Computed values

Q: What does HSE12 give for GaHgBr in P3m1, no. 156?
A: The calculated lowest direct bandgap is 2.159 eV.

Q: What does DFT (PBEsol) give for CdZn2HgTe4 in Pm, no. 6?
A: The calculated lowest direct bandgap is 0.425 eV.

Task: estimate the r2SCAN+D4 result for SiSSe in C2/m (at 1 GPa).
Answer: calculated lowest direct bandgap 2.982 eV

Task: estimate the HSE06 hybrid DFT result for AlIrTiMg in F-43m, no. 216 (biaxially strained by +2.4% in the (001) plane, cell otherwise fixed).
Answer: calculated lowest direct bandgap 1.719 eV

Q: What does HSE06 hybrid DFT give for LaBrI2 in P21/m, no. 11?
A: The calculated lowest direct bandgap is 3.438 eV and the hole effective mass mh* harmonically averaged over directions is 0.731 m0.

Q: What does CAM-B3LYP give for Ba2AlTaO6 (barium aluminum tantalate) in Fm-3m, no. 225 (+1% uniaxial deformation along [001])?
A: The calculated lowest direct bandgap is 8.286 eV.

Q: What does AM05 give for GaAl3O6 in Pc, no. 7 (+2% uniaxial deformation along [010])?
A: The calculated lowest direct bandgap is 4.505 eV.
Experiment gives GaAl3O6 (alloy, R-3c) a band gap of 7.88 eV (film, XPS energy-loss onset).

Q: What does DFT (PBEsol) give for Cu2ZnZrSe4 in I-42m (+1.5% shear strain between [001] and [100])?
A: The calculated lowest direct bandgap is 0.785 eV.